Calculated properties

[r²SCAN] LuNiP [#194]: net magnetic moment = 0.00 μB/atom
[r²SCAN] Ni2CoSi [#216]: net magnetic moment = 0.49 μB/atom
[r²SCAN] lithium metaperiodate [#18]: net magnetic moment = 0.00 μB/atom
[r²SCAN] L21 Co2MnSn: net magnetic moment = 1.30 μB/atom; vs experiment: saturation moment per atom 1.27 μB (saturation magnetisation)
[HSEsol] RbAlS2 [#15]: net magnetic moment = 0.00 μB/atom
[r²SCAN] MnTa4N5 [#63]: net magnetic moment = 0.00 μB/atom
[r²SCAN+rVV10] beta-strontium dibromide: net magnetic moment = 0.00 μB/atom
[HSE] KAg2PS4 [#121]: net magnetic moment = 0.00 μB/atom
[r²SCAN] BaAl2O(BO3)2 [#155]: net magnetic moment = 0.00 μB/atom
[GGA-PBE] SrMgSi [#62]: net magnetic moment = 0.00 μB/atom
[r²SCAN+U] CsCoFeO4 [#146]: net magnetic moment = 0.00 μB/atom
[r²SCAN] ZrCrB4 [#65]: net magnetic moment = 0.00 μB/atom
[r²SCAN] LaVO2N [Pna21]: net magnetic moment = 0.00 μB/atom
[r²SCAN] LuRh3C [#221]: net magnetic moment = 0.00 μB/atom
[r²SCAN+U] Na2CoGeO4 [#31] (remark: the magnetic order is undecided): net magnetic moment = 0.38 μB/atom
[r²SCAN] NaAg4F5 [R-3m]: net magnetic moment = 0.00 μB/atom
[r²SCAN] Rb4CrTe3 [#63]: net magnetic moment = 0.00 μB/atom
[r²SCAN] KBa3Ag4O8 [I4/mmm]: net magnetic moment = 0.00 μB/atom
[r²SCAN] Mn3Zn2 [Cmcm]: net magnetic moment = 0.00 μB/atom
[r²SCAN+U] CsFeF4 [#127]: net magnetic moment = 0.00 μB/atom
[r²SCAN+rVV10] KVF3 [I4/mcm]: net magnetic moment = 0.00 μB/atom
[HSE] Cs2HgO2 [#139]: net magnetic moment = 0.00 μB/atom
[r²SCAN] BeBCN3 [P21]: net magnetic moment = 0.00 μB/atom
[r²SCAN] R8 germanium: net magnetic moment = 0.00 μB/atom
[r²SCAN] nickelic oxide [#148]: net magnetic moment = 0.00 μB/atom
[r²SCAN] La2Fe2O3Te2 [#139]: net magnetic moment = 0.00 μB/atom
[r²SCAN] LaCo2Al2 [#139]: net magnetic moment = 0.00 μB/atom
[GGA-PBE] ZrTa7NbS [P4/nmm]: net magnetic moment = 0.00 μB/atom
[r²SCAN] NaMn3O4 [#7] (remark: the magnetic order is undecided): net magnetic moment = 0.50 μB/atom
[GGA-PBE] MnFe2F9 [P4/mmm]: net magnetic moment = 0.01 μB/atom
[r²SCAN+rVV10] RbKAu2Te2 [Amm2]: net magnetic moment = 0.00 μB/atom
[GGA-PBE] GaTeI [P21/c]: net magnetic moment = 0.00 μB/atom